Computed values

TiSi$_2$C$_3$ [P3m1, No. 156], -2.25% biaxial strain parallel to (0001) / PBEsol / hole effective mass (harmonic mean over directions) 0.833 mₑ
TiMoS4 [P-6m2] / LDA / formation enthalpy -1.24 eV per atom
Mg$_{14}$CuFeO$_{16}$ [P4/mmm, No. 123] / PBEsol (remark: doubtful) / DOS spin polarization near E$_F$ -43.40 %
beta′-NbRu, 5 GPa / PBE (remark: doubtful: the average over energy may be far from the value at the Fermi level itself, and can even change the other way) / DOS within ~0.2 eV of E$_F$ 1.137 states/eV per atom
YSc$_2$BN$_4$ [I$\bar{4}$m2, No. 119] / PET-OMAD-S (machine-learned potential) / lowest optical phonon frequency at Γ (imaginary shown as negative) -547.9 1/cm
tantalum trialuminide [Pm$\bar{3}$m, No. 221] / SevenNet-0 (machine-learned potential) / average volume per atom 16.0 A^3/atom; vs lab value: TaAl3 (I4/mmm): volume 15.75 Å³/atom (293 K, diffraction)
zinc-blende InAs [F-43m], +2% biaxial strain in the (110) plane / AM05 / lowest optical phonon frequency at Γ (imaginary shown as negative) 201.9 1/cm
ordered In$_{0.5}$Al$_{0.5}$Sb [R3m, No. 160] / LDA / speed of sound (longitudinal, polycrystalline) 4.130 km s⁻¹ / polycrystalline shear wave velocity 2.277 km s⁻¹ / Debye temperature (elastic) 240.1 K